AlN (aluminum nitride) [P63/mmc, no. 194] was studied in DFT-PBE, where its transverse speed of sound in a polycrystal equals 6.675 km/s and its elastic Debye temperature equals 1071 K. Experiment gives AlN (P63mc) a transverse speed of sound of 6.27 km/s (typical polycrystalline ceramic, density 3.23 g/cm3). Experiment gives AlN (wurtzite, P63mc) a Debye temperature of 1150 K.
Sr2PbNbO6 [P4/mmm] (on the lattice of Sr2TiNbO6) was studied in DFT-r2SCAN, where its mean distance to the nearest neighbour equals 2.117 Å and its mean distance from the Pb site to its 6 nearest neighbours equals 2.026 Å.
Within DFT (LDA), RbNaPb2F6 [P4/mmm] is found to have a mean electron effective mass of 0.45 electron masses.
Within PW91, cubic HgCsCl3 is found to have a volume of 31.2 Å³ per atom. When it is measured, the volume is 32.20 Å³/atom (diffraction).